Computed values

Task: estimate the LAK result for CaO5SiSn (C2/c).
Answer: a-axis length 6.732 Å, unit-cell parameter b 8.949 Å, cell parameter along the c axis 7.212 Å and β angle 113.54 degrees
In the lab, it shows a = 6.668 Å (X-ray diffraction, on the paper's own axes).

Task: estimate the DFT-PBE result for CdMoO6Te (P-42_1m).
Answer: a-axis length 5.342 Å and cell parameter along the c axis 9.467 Å
As measured, it has a = 5.286 Å (tetragonal).

Task: estimate the vdW-DF2 result for red bronze KMo3O9.
Answer: a-axis length 14.889 Å, unit-cell parameter b 7.782 Å, cell parameter along the c axis 6.557 Å and β angle 92.94 degrees

Task: estimate the DFT-PBE result for CdGe2Na2Se6 (Cc).
Answer: a-axis length 7.771 Å, unit-cell parameter b 13.466 Å, cell parameter along the c axis 12.389 Å and β angle 99.25 degrees

Q: What does BEEF-vdW give for Ni3Ti-type HfPd3?
A: The a-axis length is 5.696 Å and the cell parameter along the c axis is 9.352 Å.
When it is measured, a = 5.606, c = 9.211 Å (TiNi3 type).

Task: estimate the PBE0 result for KV2O4(IO3)3 (Ima2).
Answer: a-axis length 13.723 Å, unit-cell parameter b 10.453 Å and cell parameter along the c axis 8.216 Å
In the lab, KV2O4(IO3)3 (Ima2) shows a = 14.136, b = 10.201, c = 8.064 Å (293 K, diffraction, on the paper's own axes).

Task: estimate the revPBE+D3 result for PbB4O7 (Pmn21).
Answer: a-axis length 10.875 Å, unit-cell parameter b 4.475 Å and cell parameter along the c axis 4.268 Å
Experimentally, it has a = 10.86, b = 4.463, c = 4.251 Å (293 K, diffraction, on the paper's own axes).

Task: estimate the HSEsol result for Tl3AsS4 (Pnma).
Answer: a-axis length 8.906 Å, unit-cell parameter b 10.768 Å and cell parameter along the c axis 9.072 Å
As measured, Tl3AsS4 (Pnma) has a = 8.894, b = 10.855, c = 9.079 Å (diffraction, on the paper's own axes).

Task: estimate the DFT-PBE result for cubic CaO3Zr (Pm-3m).
Answer: a-axis length 4.135 Å
Measurements on it find a = 4.02 Å (diffraction).

Q: What does revPBE give for La2O6S (C2/c)?
A: The a-axis length is 14.604 Å, the unit-cell parameter b is 4.361 Å, the cell parameter along the c axis is 8.542 Å and the β angle is 107.18 degrees.
Experiment gives it a = 14.349, b = 4.285, c = 8.386 Å (powder, neutron and X-ray diffraction, on the paper's own axes).

Task: estimate the vdW-DF2 result for orthorhombic PdSe2.
Answer: a-axis length 6.002 Å, unit-cell parameter b 6.147 Å and cell parameter along the c axis 8.413 Å
Experiment gives it a = 5.72, b = 5.8, c = 7.67 Å (diffraction, on the paper's own axes).

Q: What does LAK give for GdAs (Fm-3m)?
A: The a-axis length is 5.969 Å.
In experiments on GdAs (Fm-3m), a = 5.854 Å.

Task: estimate the B3LYP result for Ruddlesden–Popper O7Sr3Ti2 (I4/mmm).
Answer: a-axis length 3.927 Å and cell parameter along the c axis 20.462 Å
Experiment gives it a = 3.9 Å (Ruddlesden-Popper n=2).

Task: estimate the B3LYP result for AlLa (Cmcm).
Answer: a-axis length 9.584 Å, unit-cell parameter b 7.861 Å and cell parameter along the c axis 5.885 Å

Q: What does optB88-vdW give for MnO4S (Cmcm)?
A: The a-axis length is 5.335 Å, the unit-cell parameter b is 8.054 Å and the cell parameter along the c axis is 6.752 Å.
As measured, it has a = 5.267, b = 8.046, c = 6.848 Å (diffraction, on the paper's own axes).

Task: estimate the r²SCAN+D3 result for rhombohedral Br3Cr (remark: D3 may have made this false).
Answer: a-axis length 6.331 Å and cell parameter along the c axis 18.368 Å
When it is measured, a = 6.26, c = 18.2 Å (hexagonal cell).